Simulation summary

Formula, Symmetry, Case, Method, Remark, Result, experiment
D019 V3Sn, -, -, vdW-DF3-opt2, -, density of states within about 0.2 eV of the Fermi energy 1.345 states/eV per atom, -
monoclinic Cu3 Ni1 Pt2, C2/m, -, GGA-PBEsol, -, elastic Debye temperature θ_D 344.5 K, -
EuSrTi2O6, I-42m, at 4 GPa, HSE12s, -, net spin moment 0.70 μB per atom, -
SrPbCu4O6, C2/m, "-4.5% uniaxial strain along [100], other dimensions held", r²SCAN, -, calculated VBM–CBM gap 0.00 eV, -
tetragonal Fe1 Mn3 Ti4, I4/mmm, +0.8% uniaxial strain along [001], r²SCAN, -, average lateral strain -0.189 %, -
rhombohedral ordered Ba2NBr0.5I0.5, R-3m, -, MACE-MPA-0 (machine-learned potential), -, volume 31.2 Å³ per atom, -
orthorhombic C1 S2, Cmce, -2.4% biaxial strain in the (001) plane, rVV10, -, volume 24.4 Å³ per atom, -
monoclinic Al1 As1 In2 P2, Cm, -, r2SCAN-L, -, volume 24.7 Å³ per atom, -
O1 Zn1, -, -, GGA-PBEsol, -, directionally averaged hole effective mass (harmonic mean) 0.419 mₑ, hole mass 0.59 m_e (overall value)
orthorhombic C1 Ge7, Pmm2, "+3% biaxial strain in the (010) plane, other dimensions held", optB88-vdW, -, density of states within about 0.2 eV of the Fermi energy 0.080 states/eV per atom, -
hexagonal La2O3, P-3m1, -1% uniaxial strain along [11-20], LAK, doubtful, electron effective mass m* 1.32 mₑ, -
tetragonal Al8 Fe4 Hf1, I4/mmm, at 5 GPa, r²SCAN, -, net spin moment 0.45 μB per atom, -
tetragonal Au4 Cd3 Nb1, P4/mmm, on the lattice of Mg3NbAu4, GGA-PBEsol, -, B_0 162 GPa, -
CsSbTe2, R3m, +1.2% shear strain between [0001] and [11-20], DD-RSH-CAM, -, calculated VBM–CBM gap 1.07 eV, -
trigonal Au1 Ni2 Te6, P-31m, -, r²SCAN, -, volume 24.3 Å³ per atom, -
rhombohedral O3 Zn1 Zr1, R3c, -, r²SCAN, -, calculated VBM–CBM gap 4.34 eV, -
rhombohedral Co1 F6 Fe1, R-3, -, GGA-PBEsol, -, net spin moment 0.12 μB per atom, -
cubic Mo2 O7 Y2, Fd-3m, +0.8% uniaxial strain along [001], HSE, -, calculated VBM–CBM gap 0.00 eV, -
cubic Fe1 Pd7, Fm-3m, +2.25% biaxial strain in the (110) plane, DFT-LDA, -, density of states within about 0.2 eV of the Fermi energy 1.351 states/eV per atom; spin polarisation of the electronic states near the Fermi level -27.12 %; maximum local spin moment 3.306 μB; magnetocrystalline anisotropy per atom (positive favours an easy axis over an easy plane) -0.003 meV atom⁻¹; uniaxial magnetocrystalline anisotropy constant K_u (positive for easy axis) -0.031 MJ/m³; orbital contribution to the magnetic moment of the most magnetic element 0.076 μB, -
rhombohedral C1 Ga2 Hf2, R-3m, -, DFT-LDA, -, volume 16.6 Å³ per atom, -
tetragonal Pd1 Pt1 Sn4, P4/mmm, -, PBEsol+DMFT, -, max. long-lived d moment (PM state) 0.007 μB; max. instantaneous d moment 0.711 μB; mass enhancement factor 1.003, -
LiNbO3-type MgTiO3, -, -2% biaxial strain in the (0001) plane, HSE, -, volume 9.9 Å³ per atom, unstrained MgTiO3 (R-3): volume 10.25 Å³/atom (diffraction)
trigonal Sr2CN2H2, P-3m1, -, GGA-PBEsol, -, elastic Debye temperature θ_D 293.5 K, -
tetragonal Fe1 Hf1 Ni1 Si2, I-4m2, -, WC, -, volume 13.3 Å³ per atom, -